Calculated properties

GGA-PBEsol gives ScSbO4 (space group Cmmm) (+1.6% uniaxial strain along [010], other dimensions held) a calculated smallest direct gap of 1.522 eV.

GFN1-xTB (tight binding) gives Cu2BeBr2Cl2 (space group Fmm2, orthorhombic) a mean electron effective mass of 0.34 m_e.

GGA-PBEsol gives the calcium magnesium selenide Ca3MgSe4 (space group Imm2, orthorhombic) a static dielectric constant of 9.3.

HSE predicts that In3TiAl2Sb6 (space group Pmm2) has a formation energy of -0.20 eV/atom.

GGA-PBEsol gives Fr2AsOCl4F (space group I4mm) (-2.4% uniaxial strain along [001], other dimensions held) (remark: without LO-TO splitting) a highest zone-center phonon frequency of 834 cm-1.

GGA-PBEsol predicts that InGa2N2Sb (space group Cm, monoclinic) has a bulk modulus of 100 GPa.

DFT-LDA gives ordered Zr0.5Ti0.5B2 (space group P6/mmm, hexagonal) a volume of 9.0 Å³/atom.

DFT-LDA gives Hf2CuH2 (space group I4/mmm) a density of states within about 0.2 eV of the Fermi level of 0.614 states/eV per atom.

GW (G0W0 from r²SCAN) gives IO2F (space group Cc) (+2% biaxial strain in the (010) plane) a calculated smallest direct gap of 4.024 eV.

GGA-PBEsol gives the tin lead silicide Sn2PbSi5 (space group P-42m, tetragonal) (uniaxial strain ε = -0.75% along [001]) a density of states within about 0.2 eV of the Fermi level of 0.025 states/eV per atom, an energy relative to the unstrained cell of 0.318 meV/atom and a uniaxial stress, positive in tension of -0.527 GPa.

mBEEF gives ordered BaMg0.5Cd0.5Pt2In (space group C222, orthorhombic) a density of states within about 0.4 eV of the Fermi level of 0.472 states/eV per atom.

optB88-vdW predicts that ordered InAl0.5Ga0.5BSb3 (space group P1, triclinic) (remark: doubtful: it includes the strain energy of another functional's geometry) has a formation energy of 0.15 eV/atom.

TM gives MoSbF6 (space group R-3, rhombohedral) a net magnetic moment of 0.38 μB/atom.

GGA-PBEsol gives LiScSTe (space group Cc) a bulk modulus of 31 GPa.

GGA-PBEsol predicts that TiHf3B4 (space group Pmm2) has a phonon-limited resistivity at 300 K of 23.7 μΩ cm.

SG4 gives intermetallic WRhCu2 (space group P4/mmm, tetragonal) a formation energy of 0.32 eV/atom.

HSE predicts that AlGa3BAs5 (space group Imm2, orthorhombic) has a calculated band gap of 1.30 eV.

HSE predicts that intermetallic Ag3Ga (space group Pm-3m, cubic) ((111)-plane biaxial strain: +0.8%) has a calculated band gap of 0.00 eV.

Stillinger-Weber (force field) predicts that the zinc telluride ZnTe (space group P63mc, hexagonal) (at 1 GPa) (remark: without LO-TO splitting) has a highest zone-center phonon frequency of 284 cm-1. Measurements on ZnTe (F-43m) at ambient pressure find a highest zone-centre phonon of 176.8 cm⁻¹ (inelastic neutron scattering at room temperature).

r²SCAN+D4 gives LaBiO4 (space group C2/c) a static dielectric constant of 17.2.

SCAN+rVV10 gives intermetallic TiTa2W3 (space group P-3m1, trigonal) a formation energy of -0.05 eV/atom.

PBEsol+SOC predicts that the yttrium cobalt carbide YCoC (space group P42/mmc, tetragonal) has a net magnetic moment of 0.14 μB/atom.

AM05 predicts that Rh2AgCu3 (space group P4/mmm) has a formation energy of 0.14 eV/atom.

GGA-PBEsol predicts that ordered Cd0.8Zn0.2S (space group R3m, rhombohedral) (remark: without LO-TO splitting) has a highest zone-center phonon frequency of 323 cm-1.

GGA-PBEsol predicts that the yttrium scandium aluminum nitride Y2Sc2AlN5 (space group Immm, orthorhombic) (remark: without LO-TO splitting) has a highest zone-center phonon frequency of 672 cm-1.

r²SCAN gives intermetallic Ir2PtNi (space group I-4m2, tetragonal) ((001)-plane biaxial strain: +0.75%) a calculated band gap of 0.00 eV.

rVV10 predicts that stibnite Sb2S3 has a calculated band gap of 1.22 eV. Experiment gives it a band gap of 1.62 eV.

r²SCAN+D3(BJ) predicts that YClI2 (space group C2/m) has a volume of 40.5 Å³/atom.

GGA-PBEsol gives ordered Mo0.75W0.25N (space group P-6m2, hexagonal) (uniaxial strain ε = +1.6% along [11-20]) a lowest optical phonon at the zone centre (negative if imaginary) of 120.5 cm⁻¹.

GAM gives the titanium magnesium carbide Ti3MgC (space group Pm-3m, cubic) a bulk modulus of 131 GPa.

GGA-PBEsol gives the sodium cadmium telluride Na2CdTe2 (space group P3m1, trigonal) (remark: without LO-TO splitting) a highest zone-center phonon frequency of 212 cm-1.

HSE gives MgZn3Se4 (space group P-43m) a lowest optical phonon at the zone centre (negative if imaginary) of 66.64 cm⁻¹.